Computed values

NbTiN2 (niobium titanium nitride) (P-3m1, #164) by DFT-r2SCAN → density of states N(E) averaged over approximately EF ± 0.4 eV 0.601 states/eV per atom
Fe2MnCoPd2Ni2 (Pmmm, #47), 1 + 1 superlattice by MACE-MPA-0 (machine-learned potential) → enthalpy of formation -0.02 eV/atom
ordered Mg2Si0.5Ge0.5 (P4/nmm, #129), 2 + 2 superlattice by DFT-PBE (remark: doubtful: the gap is so narrow that the bands may be inverted) → electron effective mass m* 0.22 m_e
MoSSe, nanosheet, two layers, turned 180°, Se over S by DFT-r2SCAN → theoretical minimum vertical band gap 1.079 eV
Cu2ZnSnSe2S2 (P-4, #81), 2 + 2 superlattice by PW91 → enthalpy of formation -0.43 eV/atom
ordered ScVAl0.5Ga0.5As (Pm, #6), 1 + 1 superlattice by DFT-PBE (remark: doubtful: it includes the strain energy of another functional's geometry) → enthalpy of formation -0.46 eV/atom
Ti-Pd-Cd-Zn compound TiPdCdZn (Pmm2, #25) by DFT-PBEsol → theoretical bandgap energy 0.00 eV
zinc-blende GaN (F-43m) by DFT-PBE → volume per atom 11.8 Å³ per atom [measured: GaN (P63mc): volume 11.52 Å³/atom (diffraction)]
ordered In0.5Ga0.5S, nanosheet, two layers, turned 180°, S over S by HSE06@PBE → theoretical minimum vertical band gap 2.426 eV
Nb2TiCN2 (Pm, #6) by PET-OMAD-S (machine-learned potential) → Debye temperature from elastic constants 647.6 K
CaPbSn2F4I4 (P4mm, #99), 2 + 2 superlattice by DFT (LDA) → direction-averaged hole mass mh (harmonic mean) 1.868 m_e
Cd4TeSSe2 (P3m1), 1 + 1 superlattice by PBE+D3(BJ) → enthalpy of formation -0.51 eV/atom
Co-Pt-Ni-Cu compound CoPtNi2Cu2 (P3m1, #156), 1 + 1 superlattice by r2SCAN+rVV10 → density of states N(E) averaged over approximately EF ± 0.4 eV 0.900 states/eV per atom, electron spin polarization in an energy window around EF -63.26 %, largest on-site spin moment 1.941 μB
InGaPBi (P3m1, #156) by DFT (LDA) → volume per atom 27.4 Å³ per atom
In2B2N2SbAs (R3m, #160), 2 + 2 superlattice by DFT-PBEsol → density of states N(E) averaged over approximately EF ± 0.4 eV 0.081 states/eV per atom
TaS2 (tantalum(IV) sulfide), nanosheet, two layers, parallel, S over a deeper S by DFT-PBE → theoretical bandgap energy 0.00 eV